Simulation summary

GGA-PBEsol predicts that a Mo dopant on a Nb site (Mo_Nb) in C1 Hf1 N1 Nb1 (R3m, No. 160) (1/7 substitution) has a density of states within about 0.4 eV of the Fermi level of 0.325 states/eV per atom.
GGA-PBEsol predicts that YCu2 (Imma) has a lattice constant a of 4.236 Å, a lattice constant b of 6.725 Å and a lattice constant c of 7.215 Å. When it is measured, a = 4.308, b = 6.891, c = 7.303 Å (diffraction, on the paper's own axes).
revTPSS gives a Ca dopant on a Ba site (Ca_Ba) in Al1 Ba1 Si1 (P-6m2, No. 187) (1/8 substitution) (remark: doubtful: it includes the strain energy of another functional's geometry) a substitution energy of 0.26 eV.
DFT-LDA predicts that orthorhombic NiGe (Pnma) has a density of states within about 0.2 eV of the Fermi level of 0.292 states/eV per atom.
B3LYP predicts that a neutral Al vacancy in LiAlS2 (P3m1) (36-atom cell) has a computed widest gap near the Fermi level of 1.796 eV and a computed gap between filled and empty levels of 1.012 eV.
r²SCAN gives a two-dimensional (2D) nanosheet of Janus PtSSe (1 layer thick) (remark: doubtful: it includes the strain energy of another functional's geometry) an energy of formation of -0.43 eV/atom.
r²SCAN gives cubic cesium lead bromide (Pm-3m, No. 221) a lattice constant a of 5.935 Å, a density of 4.604 g/cm³, a mean distance to the nearest neighbour of 3.214 Å and a mean distance from Br to its 2 nearest neighbours of 2.968 Å. In the lab, it shows a = 5.874 Å (cubic perovskite). In the lab, CsPbBr3 (orthorhombic, Pnma) shows a density of 4.87 g/cm³ (300 K).
HSE06@PBE predicts that the (110) surface of orthorhombic tridymite (SiO2) (C2221) (4.4 Å film) has a computed band gap of 7.23 eV. As measured, bulk SiO2 (phase not stated) has a band gap of 9.0 eV (300 K).
GGA-PBE gives Cd1 Mg2 (Cmcm, No. 63) a density of states within about 0.2 eV of the Fermi level of 0.318 states/eV per atom.
DFT-LDA gives Pb substituting for In in a sheet of InSe (1 in 18) (remark: doubtful) a net spin moment of the cell of 0.500 μB and a largest spin moment on one atom of 0.110 μB.
MACE-MPA-0 (machine-learned potential) gives a neutral missing H atom (v_H) in Al1 Fe3 H1 (Pm-3m, No. 221) (40-atom cell, chemical potentials of the pure elements) a defect formation energy of 0.24 eV.
vdW-DF-C09 gives Bi2 Ge1 Se1 Te3 (R3m, No. 160) an energy of formation of -0.25 eV/atom.
GGA-PBE predicts that the (110) surface of NbP (I41md) (7.0 Å film) has a work function of 3.77 eV.
GGA-PBE predicts that MgSiP2 (magnesium silicon phosphide) (Pna21, No. 33) has a lattice constant a of 6.617 Å, a lattice constant b of 8.082 Å, a lattice constant c of 6.382 Å, a density of 2.225 g/cm³, a mean distance to the nearest neighbour of 2.328 Å and a shortest distance between two atoms of 2.252 Å. In the lab, MgSiP2 (chalcopyrite, I-42d) shows a density of 2.29 g/cm³ (from lattice constants).
GGA-PBEsol gives a neutral Y interstitial (Y_i) in chernovite-(Y) (yttrium arsenate) (36 atoms per supercell) a largest shift of a host atom of 0.769 Å.
PBE0@PBE gives a (1 1 0) slab of Cs2GeF6 (cesium hexafluorogermanate) (Fm-3m, No. 225) (thickness t = 13.0 Å) an ionization energy of 10.28 eV.
r²SCAN predicts that a neutral Te vacancy in CdMg3S3Te (P3m1) (32-atom cell, from the pure elements) has a defect formation energy of 3.10 eV.
PBE+D3(BJ) predicts that neutral antisite Se on the S sublattice (Se_S) in Nb1 Pt1 S1 Se3 (P3m1, No. 156) (24 atoms per supercell) has a density of states within about 0.4 eV of the Fermi level of 0.445 states/eV per atom.
GGA-PBE gives the (110) surface of AlN (F-43m) (9.3 Å film) an ionization energy of 5.65 eV. Measurements on AlN (P63mc) find an ionisation energy of 9.5 eV (air-exposed epitaxial film, unchanged after sputter and anneal, synchrotron ARUPS).
GGA-PBE gives Ga8Al2As3PSb6 (P1) a density of 4.921 g/cm³, a mean distance to the nearest neighbour of 2.544 Å, a lattice constant a of 7.337 Å, a lattice constant b of 8.496 Å, a lattice constant c of 9.477 Å and a mean distance from As to its 4 nearest neighbours of 2.526 Å.
GGA-PBE gives a Ti dopant on an Y site (Ti_Y) in β-yttrium pyrosilicate (C2/m, No. 12) (1/8 substitution) a substitution energy of 2.96 eV.
optB88-vdW predicts that a (11-20) slab of As1 Ga1 In1 Sb1 (P3m1, No. 156) (thickness t = 10.7 Å) has an ionization energy of 4.99 eV.
DFT-LDA predicts that a (1 0 0) slab of InI (indium(I) iodide) (Cmcm, No. 63) (thickness t = 7.1 Å) has an electron affinity of 3.80 eV.
PBE+D3(BJ) predicts that Hf1 S2 Se2 Ti1 (P2/m, No. 10) has a lattice constant a of 5.826 Å, a lattice constant b of 3.545 Å, a lattice constant c of 6.143 Å, a density of 5.870 g/cm³, a mean distance to the nearest neighbour of 2.495 Å and a β of the conventional cell of 91.14 °.
r²SCAN gives a (0 0 1) slab of monoclinic zirconium dioxide (thickness t = 7.8 Å) a mean distance to the nearest neighbour of 2.003 Å, a distance between the film's outermost nuclei of 7.226 Å and a shortest distance between two atoms of 1.977 Å.
PET-OMat-S (machine-learned potential) predicts that Ag1 As2 Pt1 Sr2 (P-6m2, No. 187) has a shear modulus (Hill average) of 26.56 GPa, a Young's modulus (Hill average) of 69.27 GPa, an elastic constant C11 of 123.1 GPa, an elastic constant C12 of 70.48 GPa, an elastic constant C13 of 28.21 GPa and an elastic constant C33 of 70.41 GPa.
GGA-PBEsol predicts that a (0 0 1) slab of Mg3 O5 Zn2 (Immm, No. 71) (thickness t = 22.5 Å) has a computed smallest direct gap of 1.388 eV.
GGA-PBEsol predicts that an As dopant on a S site (As_S) (site 3 of 4) in Al2 S6 Zn3 (R3, No. 146) (1/18 substitution) has a net spin moment of the cell of 1 μB and a largest spin moment on one atom of 0.331 μB.
GGA-PBEsol predicts that Ag1 Al1 F6 K1 Rb1 (F-43m, No. 216) has a computed band gap of 3.01 eV.
GGA-PBE gives a sheet of BN (Fmm2) (1 layer) an electron affinity of 1.15 eV. Experiment gives BN (cubic, F-43m) an electron affinity of -0.3 eV.
TPSS predicts that the (11-20) surface of GaAlP2 (P3m1) (3.8 Å film) (remark: doubtful: it includes the strain energy of another functional's geometry) has a surface energy of 0.63 J/m2.
GGA-PBE gives a (1 1 1) slab of vacancy-ordered double perovskite rubidium hexabromostannate (Fm-3m, No. 225) (thickness t = 12.7 Å) a mean distance to the nearest neighbour of 2.890 Å, a distance between the film's outermost nuclei of 9.409 Å and a shortest distance between two atoms of 2.637 Å.